TaSiC₂ (No. 186); r2SCAN; density 7.858 g/cm³; mean distance to the nearest neighbour 1.961 Å; lattice constant a 3.218 Å; lattice constant c 10.98 Å; mean distance from the Ta site to its 4 nearest neighbours 2.079 Å
CuNb (Pm-3m); PBEsol; density 8.815 g/cm³; mean distance to the nearest neighbour 2.675 Å; lattice constant a 3.089 Å; mean distance from the Nb site to its 8 nearest neighbours 2.675 Å
CdZnS2 (P-4m2); LDA; density 4.790 g/cm³; mean distance to the nearest neighbour 2.349 Å; lattice constant a 3.876 Å; lattice constant c 5.582 Å; mean distance from the S site to its 4 nearest neighbours 2.391 Å
Ba₂PTaO₆ (No. 123); PBE; density 6.895 g/cm³; mean distance to the nearest neighbour 2.175 Å; lattice constant a 4.068 Å; lattice constant c 8.479 Å; mean distance from the P site to its 6 nearest neighbours 2.108 Å
Zr4PdPt3Si4 (Pm); PBE; density 9.769 g/cm³; mean distance to the nearest neighbour 2.588 Å; lattice constant a 6.648 Å; lattice constant b 3.923 Å; lattice constant c 7.619 Å; β of the conventional cell 90.09 °
Li₄H₃O₃I (No. 11); PBE; density 2.255 g/cm³; mean distance to the nearest neighbour 1.495 Å; lattice constant a 5.517 Å; lattice constant b 7.888 Å; lattice constant c 6.973 Å; β of the conventional cell 93.21 °
VCuNi (No. 44); PBE; density 8.065 g/cm³; mean distance to the nearest neighbour 2.523 Å; lattice constant a 2.543 Å; lattice constant b 3.672 Å; lattice constant c 7.637 Å; mean distance from the Cu site to its 12 nearest neighbours 2.563 Å
In3GaTe4 (P3m1); PBE+D3(BJ); density 5.685 g/cm³; mean distance to the nearest neighbour 2.761 Å; lattice constant a 4.261 Å; lattice constant c 34.36 Å; mean distance from the Te site to its 3 nearest neighbours 2.819 Å
PbZn₄Te₅ (No. 160); PBEsol; density 5.974 g/cm³; mean distance to the nearest neighbour 2.672 Å; lattice constant a 4.321 Å; lattice constant c 57.07 Å; mean distance from the Te site to its first shell of neighbours 2.638 Å
AlBP2 (P-6m2); PBE+D3(BJ); density 1.804 g/cm³; mean distance to the nearest neighbour 2.092 Å; lattice constant a 3.624 Å; lattice constant c 8.074 Å; mean distance from the P site to its 3 nearest neighbours 2.092 Å
ordered In₀.₆₂₅Al₀.₃₇₅N (No. 12); r2SCAN; density 7.214 g/cm³; mean distance to the nearest neighbour 2.163 Å; lattice constant a 10.95 Å; lattice constant b 6.292 Å; lattice constant c 5.431 Å; β of the conventional cell 109.3 °
Sr₂HfPbO₆ (No. 123); PBEsol; density 7.561 g/cm³; mean distance to the nearest neighbour 2.237 Å; lattice constant a 4.167 Å; lattice constant c 8.308 Å; mean distance from the Pb site to its 6 nearest neighbours 2.096 Å
HfSiO₄ (hafnium silicate) (No. 216), at 1.5 GPa; PBEsol; density 3.325 g/cm³; vs expt.: HfSiO4 (hafnon, zircon type, I41/amd) at ambient pressure: density = 7 g/cm³
Sr₂NiTeO₆ (No. 87); PBE (remark: not the ground state); density 5.939 g/cm³; mean distance to the nearest neighbour 2.097 Å; lattice constant a 5.590 Å; lattice constant c 8.188 Å; mean distance from the Te site to its 6 nearest neighbours 1.960 Å; vs expt.: Sr2NiTeO6 (monoclinic distorted perovskite, C2/m): density = 6.15 g/cm³ (X-ray density, X-ray diffraction)
PtCoGe (No. 216); PBEsol; density 12.35 g/cm³; mean distance to the nearest neighbour 2.425 Å; lattice constant a 5.601 Å; mean distance from the Co site to its 8 nearest neighbours 2.613 Å
tetragonal silicon disulfide (No. 122); LDA; density 2.463 g/cm³; mean distance to the nearest neighbour 2.129 Å; lattice constant a 5.371 Å; lattice constant c 8.618 Å; mean distance from the S site to its 2 nearest neighbours 2.129 Å; vs expt.: a = 5.42, c = 8.718 Å (X-ray diffraction); SiS2 (Ibam): density = 2020 kg/m³ (298 K)
ordered MgPbAs₁.₅P₀.₅ (No. 160); PBEsol; density 5.294 g/cm³; mean distance to the nearest neighbour 2.597 Å; lattice constant a 4.327 Å; lattice constant c 41.72 Å; mean distance from the Mg site to its 4 nearest neighbours 2.582 Å
cubic Laves phase Au₂Na; PBEsol; density 11.49 g/cm³; mean distance to the nearest neighbour 2.932 Å; lattice constant a 7.841 Å; mean distance from the Na site to its 16 nearest neighbours 3.287 Å; vs expt.: a = 7.81 Å (Cu2Mg type (C15))
Cu2SnHfO4 (Cm); rev-vdW-DF2; density 7.442 g/cm³; mean distance to the nearest neighbour 2.102 Å; lattice constant a 5.631 Å; lattice constant b 5.414 Å; lattice constant c 7.295 Å; β of the conventional cell 101.5 °
ordered AgIn₀.₅Ga₀.₅O₂ (No. 10); PBEsol; density 7.275 g/cm³; mean distance to the nearest neighbour 2.041 Å; lattice constant a 5.450 Å; lattice constant b 3.130 Å; lattice constant c 6.483 Å; β of the conventional cell 106.6 °
FeCr₃C₄ (No. 47); PBE; density 6.345 g/cm³; mean distance to the nearest neighbour 2.030 Å; lattice constant a 2.880 Å; lattice constant b 4.095 Å; lattice constant c 5.766 Å; mean distance from the Fe site to its 6 nearest neighbours 2.037 Å
LiTaO₃ (lithium tantalate) (No. 167); PBEsol; density 7.367 g/cm³; mean distance to the nearest neighbour 1.973 Å; lattice constant a 5.190 Å; lattice constant c 13.68 Å; mean distance from the Ta site to its 6 nearest neighbours 1.983 Å; vs expt.: a = 5.22, c = 13.763 Å (trigonal); LiTaO3 (R3c): density = 7450 kg/m³, or 7.45 g/cm³ (single crystal, trigonal 3m)
MnP-type iron monophosphide; PBEsol; density 6.574 g/cm³; mean distance to the nearest neighbour 2.207 Å; lattice constant a 5.104 Å; lattice constant b 3.007 Å; lattice constant c 5.716 Å; mean distance from the P site to its 6 nearest neighbours 2.264 Å; vs expt.: density = 6.07 g/cm³ (orthorhombic), a = 5.79 Å (oP8, on the paper's own axes)
CdSn3O4 (Cm); PBE; density 6.061 g/cm³; mean distance to the nearest neighbour 2.161 Å; lattice constant a 14.08 Å; lattice constant b 3.334 Å; lattice constant c 6.536 Å; β of the conventional cell 108.0 °